Task: estimate the vdW-DF2 result for SrGeP2O8 (space group C2/m).
Answer: volume 13.0 Å³/atom
As measured, SrGeP2O8 (C2/c) has a volume of 12.17 Å³/atom (293 K, diffraction).

Task: estimate the DFT-HSE06 result for Be2Zn2STe3 (space group R3m).
Answer: calculated E_g (direct) 1.685 eV

Q: What does DFT-PBEsol give for tetragonal Mg₃Zr₂Hf (space group I4/mmm, No. 139)?
A: The formation energy is 0.15 eV per atom.

Q: What does DFT-r2SCAN give for Nb3Zr2W3 (space group Immm) (on the lattice of Nb3V2W3)?
A: The θ_D^el is 319.9 K.

Q: What does SG4 give for cubic CuAu (space group Pm3̄m, No. 221) (under biaxial strain of +2.4% in the (001) plane) (remark: doubtful: the k-mesh, or the interpolation on it, may be too coarse)?
A: The energy difference ΔE with respect to the unstrained lattice is -0.973 meV/atom.

Task: estimate the DFT-r2SCAN result for tetragonal Ga₂In₃N₄As (space group I4̄m2, No. 119).
Answer: volume 15.8 Å³/atom

Q: What does DFT-HSE06 give for Sr2InBiO2Te3 (space group Cm)?
A: The volume is 28.3 Å³/atom.

Task: estimate the r2SCAN+D3(BJ) result for orthorhombic SnZrTe₄ (space group Cmc2₁, No. 36) (+0.75% [010] uniaxial strain).
Answer: calculated energy band gap 0.37 eV

Q: What does DFT-r2SCAN give for monoclinic SnBa₂Te₃ (space group C2/c, No. 15) (under biaxial strain of -0.75% in the (001) plane) (remark: doubtful: two programs disagree under PBEsol)?
A: The reciprocal of the direction-averaged inverse hole effective mass is 1.096 m₀.

Task: estimate the DFT-PBEsol result for D019 GaFe₃ (+2% [0001] uniaxial strain).
Answer: N(E) within ~0.2 eV of E_F 0.727 states/eV per atom, spin polarisation near the Fermi level -2.13 %, largest atomic spin magnetic moment 2.191 μ_B, magnetocrystalline anisotropy energy (positive for an easy axis) -0.141 meV/atom, MAE density (easy axis if positive) -1.936 MJ/m³ and atomic orbital magnetic moment (most magnetic element) 0.053 μ_B
In the lab, unstrained GaFe3 (Fm-3m) shows an ordered moment of 2.5 μB (for Fe).

Q: What does r2SCAN+rVV10 give for monoclinic MoSe₂ (space group C2/m, No. 12) (P = 0.5 GPa)?
A: The largest Se–ligand distance in the first coordination shell is 2.635 Å and the volume change is -1.475 %.

Q: What does MACE-MPA-0 (machine-learned potential) give for rhombohedral ZnSr₂AsPO₈ (space group R3m, No. 160)?
A: The formation energy is -2.29 eV per atom.

Q: What does SevenNet-0 (machine-learned potential) give for Mg2In3 (space group R-3m) (-1.5% biaxial strain in the (11-20) plane)?
A: The volume is 24.7 Å³/atom.

Q: What does PET-OMat-S (machine-learned potential) give for tetragonal ordered Ba₀.₇₅Ca₀.₂₅Se (space group P4/mmm, No. 123)?
A: The formation energy is -1.98 eV per atom.

Task: estimate the DFT-PBEsol result for trigonal ordered In₀.₂₅Ga₀.₇₅As₀.₇₅Sb₀.₂₅ (space group P3m1, No. 156).
Answer: volume 25.6 Å³/atom

Task: estimate the DFT-PBEsol result for monoclinic ordered In₀.₇₅Ga₀.₂₅P₀.₂₅As₀.₇₅ (space group Cm, No. 8) (under biaxial strain of -2% in the (001) plane).
Answer: energy difference ΔE with respect to the unstrained lattice 7.179 meV/atom and mean in-plane stress σ_∥ (positive = tensile) -2.138 GPa

Q: What does DFT (LDA) give for hexagonal GaMn₄C₂As (space group P6̄m2, No. 187)?
A: The N(E) within ~0.2 eV of E_F is 0.792 states/eV per atom, the spin polarisation near the Fermi level is -2.13 % and the largest atomic spin magnetic moment is 1.368 μ_B.

Q: What does MACE-MPA-0 (machine-learned potential) give for KRb2Ag3O6 (space group P2/m)?
A: The volume is 18.0 Å³/atom.

Q: What does DFT-r2SCAN give for BaGe3Te4 (space group Pm)?
A: The calculated energy band gap is 0.69 eV.

Q: What does DFT-PBEsol give for monoclinic PbNiNa₂O₄ (space group P2/m, No. 10)?
A: The calculated energy band gap is 0.00 eV.

Task: estimate the DFT-r2SCAN result for triclinic HgAg₂GeSe₂Te₂ (space group P1, No. 1) (remark: doubtful: the gap is so narrow that the bands may be inverted).
Answer: electron band mass 0.19 m₀

Task: estimate the RPA@r2SCAN result for cubic ZnRu₂Mo (space group Fm3̄m, No. 225).
Answer: formation energy -0.09 eV per atom

Task: estimate the PET-OMat-S (machine-learned potential) result for tetragonal Ag₄Cu₄Ru (space group I4/mmm, No. 139) (remark: without LO-TO splitting).
Answer: maximum zone-center phonon frequency (no LO-TO splitting) 200 cm-1

Q: What does DFT-HSE06 give for cubic AgNiMg₂ (space group Fm3̄m, No. 225)?
A: The min. optical phonon freq. at Γ (imag. as negative) is 98.40 cm-1.